First-principles data

Zr₄C₂NO (space group R-3m)
functional: OFR2
DOS within ~0.4 eV of EF: 0.306 states/eV per atom

CaTi2O4 (space group Cmcm), Sc substituting for Ca, 1 in 6
functional: r2SCAN+D3(BJ)-ATM
substitutional energy: 0.51 eV

Ta₂WMn, (100) thin film, ~9 Å slab cut parallel to {110} of the cubic parent structure, with Fe occupying the outermost Mn sites
functional: DFT (r2SCAN)
DOS within ~0.2 eV of EF: 0.757 states/eV per atom

La2Rh3PtP4 (space group C222), Au substituting for Rh (4-fold site), 1 in 9
functional: hybrid DFT (HSE06)
remark: doubtful: it includes the strain energy of another functional's geometry
substitutional energy: 0.90 eV

Ag₈P (space group I4/mmm), neutral vacant silver site (next to 11 Ag and 1 P), supercell size: 27 atoms, chemical potential limit: Ag-rich
functional: MS1
remark: doubtful: it includes the strain energy of another functional's geometry
formation enthalpy: 0.78 eV

SrH₁₂O₆Cl₂ (space group P321), selenium replacing chlorine, 1 in every 4 substituted
functional: TASK
M_tot per cell: 0.996 μB
maximum spin magnetic moment on a single atom: 0.567 μB

H₄Mn₂P₂SO₉ (space group P1), small pair separation
functional: DFT-PBEsol
remark: not the ground state
M_tot per cell: 16 μB
maximum spin magnetic moment on a single atom: 3.329 μB
pair binding energy (negative = bound): 0.110 eV

NaCl-type scandium monosulfide, tantalum replacing scandium, 1 in every 16 substituted
functional: DFT-PBEsol
DOS within ~0.4 eV of EF: 0.549 states/eV per atom

scandium vanadate (ScVO₄) (space group C2/c)
functional: DD-RSH-CAM
calculated width of the largest electronic gap close to EF: 4.864 eV
calculated energy of the lowest unoccupied state relative to the highest occupied state: 4.864 eV
experimental value: ScVO4 (I41/amd): optical gap = 3.49 eV (77 K, lowest band of the luminescence excitation spectrum)

BaMgS₂ (space group Pnma), (100) facet, t_film = 7.1 Å
functional: EV93
calculated VBM–CBM gap: 1.78 eV

Fe₄IrCoSi₂ (space group P-4m2), neutral vacant iridium site, relative to the pure elements, supercell of 32 atoms
functional: hybrid DFT (HSE06)
remark: doubtful: it includes the strain energy of another functional's geometry
formation enthalpy: 2.92 eV

Mg₂Ni₃In₃ (space group P6₃/mcm), cadmium replacing indium, 1 in every 12 substituted
functional: mBEEF
DOS within ~0.4 eV of EF: 0.396 states/eV per atom